zirconium titanium aluminum arsenide (ZrTi$_5$AlAs$_2$) (space group Amm2, #38); HSE06; electronic DOS in a window of about ±0.2 eV centered on the Fermi energy: 0.267 states/eV per atom
silver copper aluminum selenide (Ag$_2$CuAlSe$_4$) (space group I$\bar{4}$, #82); HSE06; computed band gap E$_g$: 0.00 eV
tin fluoride (SnF$_4$) (space group C2/c, #15); r2SCAN+D3(BJ); mean atomic volume: 11.5 Å3/atom; vs experimental value: SnF4 (I4/mmm): volume = 13.01 Å³/atom (diffraction)
Ba$_3$Ag$_3$Cd$_2$InGe$_6$ (space group F222, #22); TASK; computed band gap E$_g$: 0.00 eV
ordered MgAs$_{0.5}$P$_{3.5}$ (space group P1, #1), -2% axial strain in the [001] direction; PET-OMAD-S (machine-learned potential); strain energy: 2.623 meV atom⁻¹; σ (uniaxial, tension positive): -2.083 GPa
Mg4Sc6HfZr (space group I4/mmm); HISS; computed band gap E$_g$: 0.00 eV
Fe3Se3S (space group R-3m); SCAN (remark: doubtful: it includes the strain energy of another functional's geometry); ΔH$_f$: -0.25 eV/atom
Pb$_3$ZnSSe$_3$ (space group Cm, #8); HISS; average electron effective mass: 0.38 m_e
barium hafnium selenide (BaHfSe$_3$) (space group Amm2, #38); PET-MAD-S 1.6 (machine-learned potential) (remark: without LO-TO splitting); highest phonon wavenumber at q = 0 (without LO–TO splitting): 206 cm-1
SnBrI (space group Pnma, #62), under biaxial strain of +1.5% in the (001) plane, other dimensions fixed; LDA; orientationally averaged effective hole mass (harmonic average): 0.598 m_e
Pd5S5O3 (space group Cm), on the lattice of Ni5S5O3; PBEsol; electronic DOS in a window of about ±0.4 eV centered on the Fermi energy: 0.364 states/eV per atom
C$_{10}$H$_4$N$_2$S$_2$ (space group P$\bar{1}$, #2); rVV10; mean atomic volume: 12.3 Å3/atom; vs experimental value: volume = 12.78 Å³/atom (173 K, diffraction)